DFT results

According to HSE06, ordered Ba₀.₅Ca₀.₅F₂ in P4/mmm has a calculated minimum direct band gap of 8.49 eV and a calculated band gap with SOC of 8.19 eV. According to HSE06, Rb₂NiI₅ in I4mm has a calculated minimum direct band gap of 0.23 eV. At the r²SCAN+U level, Mn₃Sn₃Te₂O₁₆ in Cm shows a calculated minimum direct band gap of 0.38 eV and a calculated band gap with SOC of 0.30 eV. At the HSE06 level, NaBaZr₂F₁₁ in I4₁/a shows a calculated minimum direct band gap of 8.25 eV and a calculated band gap with SOC of 8.25 eV. According to HSE06, CsK3Cd2H8 in P-3m1 has a calculated minimum direct band gap of 3.68 eV and a calculated band gap with SOC of 3.65 eV. At the HSE06 level, C₁₀H₁₄FN₅O₅ in P2₁ shows a calculated minimum direct band gap of 4.85 eV and a calculated band gap with SOC of 4.85 eV. At the r²SCAN level, CsHf₂(AsO₄)₃ in R-3c shows a calculated minimum direct band gap of 5.27 eV and a calculated band gap with SOC of 5.27 eV. At the HSE06 level, Sr2CrO4Cl in Pbcm shows a calculated minimum direct band gap of 2.40 eV. At the HSE06 level, Ra2PtThO6 in Fm-3m shows a calculated minimum direct band gap of 3.95 eV, a calculated band gap with SOC of 3.80 eV and a calculated spin-orbit-corrected direct band-gap energy of 3.83 eV. At the HSE06 level, Li(O₂)₄ in P2/m shows a calculated minimum direct band gap of 0.27 eV. At the HSE06 level, PbAcO₂Cl in I4mm shows a calculated minimum direct band gap of 4.16 eV, a calculated band gap with SOC of 3.47 eV and a calculated spin-orbit-corrected direct band-gap energy of 3.97 eV. At the HSE06 level, MgCoSi₂O₆ orthopyroxene shows a calculated minimum direct band gap of 4.97 eV. According to HSE06, K9BiP4S16 in P21212 has a calculated minimum direct band gap of 2.89 eV, a calculated band gap with SOC of 2.30 eV and a calculated spin-orbit-corrected direct band-gap energy of 2.30 eV. In the lab, Bi2Se3 (quintuple-layer structure, R-3m) shows a band gap of 0.3 eV (ARPES). In the lab, Bi2Se3 (trigonal layered, R-3m) shows a band gap of 0.2 eV (optical measurement). According to HSE06, dibismuth triselenide in C2/m has a calculated minimum direct band gap of 1.37 eV, a calculated band gap with SOC of 0.80 eV and a calculated spin-orbit-corrected direct band-gap energy of 0.81 eV. According to r²SCAN+rVV10, CaMg₂Br₆ in C2/m has a calculated minimum direct band gap of 4.87 eV. At the HSE06 level, BiAlO₃ in P2₁/c shows a calculated minimum direct band gap of 4.43 eV, a calculated band gap with SOC of 3.90 eV and a calculated spin-orbit-corrected direct band-gap energy of 4.18 eV. According to r²SCAN+rVV10, Li₄HI₅ in Cm has a calculated minimum direct band gap of 3.41 eV and a calculated band gap with SOC of 3.06 eV. According to HSE06, ScIn(AsO₄)₂ in I-4m2 has a calculated minimum direct band gap of 4.86 eV and a calculated band gap with SOC of 4.86 eV. According to r²SCAN+U, Rb₂CaCuF₆ in P4/mmm has a calculated minimum direct band gap of 2.41 eV. At the HSE06 level, BaPmAgTe₃ in Cmcm (remark: 4f levels left out) shows a calculated minimum direct band gap of 1.60 eV, a calculated band gap with SOC of 1.07 eV and a calculated spin-orbit-corrected direct band-gap energy of 1.42 eV. At the HSE06 level, Cs2PuI5Cl in I4mm shows a calculated minimum direct band gap of 1.35 eV. At the HSE06 level, KTlSeO₃ in P-3m1 shows a calculated minimum direct band gap of 4.16 eV, a calculated band gap with SOC of 3.95 eV and a calculated spin-orbit-corrected direct band-gap energy of 3.95 eV. According to r²SCAN+rVV10, Cs₆Au₂I₃Cl in C2/m has a calculated minimum direct band gap of 3.63 eV and a calculated band gap with SOC of 3.50 eV. At the HSE06 level, Sr₄Zr₃O₁₀ in Pbca shows a calculated minimum direct band gap of 5.36 eV and a calculated band gap with SOC of 5.29 eV.